monoclinic Hg2SnS (space group P2_1/m) was studied in r2SCAN+rVV10, where its volume per atom equals 25 Å³/atom.
Within r²SCAN, monoclinic GdAg2O4 (space group C2/c) is found to have a volume per atom of 13 Å³/atom.
triclinic C7H5Br2NO2 (space group P-1) was studied in r2SCAN+rVV10, where its volume per atom equals 12 Å³/atom. In the lab, it shows a volume of 12.35 Å³/atom (293 K, diffraction).
Within r²SCAN, orthorhombic Sc4MgGe4 (space group Pnma) is found to have a volume per atom of 19 Å³/atom.